First-principles data

Calculations on triclinic Na<sub>2</sub>Fe(SO<sub>4</sub>)<sub>2</sub>·2H<sub>2</sub>O (No. 2) with r2SCAN meta-GGA yield a volume per atom of 10.2 Å³ per atom.
Calculations on orthorhombic RuPdF<sub>7</sub> (No. 74) with r2SCAN+rVV10 yield a volume per atom of 14.4 Å³ per atom.
Calculations on tetragonal Tl<sub>3</sub>CsTe<sub>4</sub> (No. 124) (no spin) with r2SCAN+rVV10 yield a volume per atom of 35.9 Å³ per atom.
Calculations on rhombohedral ordered Bi<sub>2</sub>Te<sub>1.5</sub>S<sub>1.5</sub> (No. 160) with r2SCAN+D4 yield a volume per atom of 30.6 Å³ per atom.
Calculations on cubic Bi<sub>3</sub>Sm (No. 229) with r2SCAN+rVV10 yield a volume per atom of 34.5 Å³ per atom.
Calculations on chalcopyrite CuTlS<sub>2</sub> (No. 122) with r2SCAN meta-GGA yield a volume per atom of 22.3 Å³ per atom. In the lab, it shows a volume of 21.87 Å³/atom (diffraction).
With r2SCAN meta-GGA, we obtain for tetragonal Co<sub>2</sub>WHf<sub>3</sub> (No. 123) a volume per atom of 16.8 Å³ per atom.
With r2SCAN+rVV10, we obtain for TaNbSe4 (P-6m2) a volume per atom of 22.3 Å³ per atom.